Mn2Co4SiGe (P4/mmm); BEEF-vdW; calculated band gap 0.00 eV
Mn2Pd6Ag (C2/m); PET-OMat-S (machine-learned potential) (remark: not the ground state); energy of formation -0.19 eV per atom
GaInSc₂O₆ (R3), neutral vacancy on the indium sublattice (VIn), 40 atoms per supercell; DFT (r2SCAN); mean outward shift of the defect site's first shell of neighbours 0.177 Å; largest shift of a host atom 0.288 Å
CrSr₂BaF₈ (P1̄), (110) slab, slab thickness = 7.1 Å; DFT (r2SCAN); ionization potential 4.77 eV
CdScAlMg (I4/mmm); r2SCAN-L; energy of formation -0.19 eV per atom
Li₂KSbSe₄ (I4̄2m); DFT (r2SCAN); mean electron mass 0.55 electron masses
ordered MoS₁.₇₅Te₀.₂₅ (Cm), neutral interstitial tellurium (Teᵢ), 24 atoms per supercell; r2SCAN+D3(BJ) (remark: doubtful: the cells may differ in a second way, such as a distortion that only some of them made, so their differences needn't come from the stated change); largest shift of a host atom 1.062 Å
InPt₂Np₂ (P4/mbm), (100) slab, slab thickness = 3.8 Å; DFT (r2SCAN); work function 3.39 eV
ScAuGa (P-62m), Zn substituting for Ga, 11.1% Zn; DFT (r2SCAN); density of states within about 0.4 eV of the Fermi level 0.315 states/eV per atom
ordered MgS₀.₆Te₀.₄ (Immm); TASK (remark: doubtful); mean electron mass 0.33 electron masses
ordered PbS₀.₅Se₀.₅ (I4₁/amd), (001) slab, slab thickness = 9.0 Å; EV93; calculated smallest direct gap 1.022 eV [measured: bulk PbS0.5Se0.5 (alloy, Fm-3m): band gap = 0.33 eV (300 K)]
Ni₈Pt (I4/mmm), (100) slab, slab thickness = 11.2 Å; DFT (r2SCAN); density of states within about 0.2 eV of the Fermi level 1.076 states/eV per atom; spin polarisation near the Fermi level -70.98 %; largest spin moment on one atom 0.972 μB
Co₄Fe₃ (I4/mmm), (001) slab, slab thickness = 9.8 Å; AM05; net moment 2.12 μB per atom
RuHf₂ (P4/mmm), (110) slab, slab thickness = 4.5 Å; DFT (LDA) (remark: doubtful: it includes the strain energy of another functional's geometry); surface energy 2.18 J/m²
MgZrRh (P4/nmm), (100) surface, 13.0 Å film; DFT-PBEsol; density of states within about 0.2 eV of the Fermi level 0.667 states/eV per atom
NiHf₂AsP (P6₃/mmc), (101̄0) slab, slab thickness = 9.8 Å; DFT-PBEsol; work function 3.93 eV
Fe₂WMn₃B₄ (Amm2); DFT-PBEsol; energy of formation -0.44 eV per atom
Mg2Pt6B (Fm-3m); optB86b-vdW (remark: doubtful: it includes the strain energy of another functional's geometry); energy of formation -0.65 eV per atom
CaLa4Ag5 (P4/mmm), (110) surface, 10.5 Å film; DFT (r2SCAN); surface energy 0.78 J/m²
Co₄LaCaP₄ (P4/mmm), neutral interstitial boron atom (Bᵢ), 40 atoms per supercell; PBEsol+DMFT; largest lasting moment of a d shell in the paramagnet 0.333 μB; largest instantaneous moment of a d shell 1.394 μB
Yb4H4Br3Cl (I4mm); DFT-PBEsol; energy of formation -1.42 eV per atom
ordered Hf₀.₅Zr₀.₅Zn₂ (Immm), (100) slab, slab thickness = 6.4 Å; DFT-PBEsol; calculated band gap 0.00 eV
cubic BAs (F4̄3m), cobalt at the boron position (CoB), 1 of 27 replaced; DFT-PBEsol (remark: doubtful: the moment doesn't fit the electron count, so bands are partly filled on this k-mesh); net spin moment of the cell 0.815 μB; largest spin moment on one atom 0.499 μB
TiInAgCu₂Se₄ (P4̄2m); M06-SX; hole mass (harmonic mean over directions) 1.008 m_e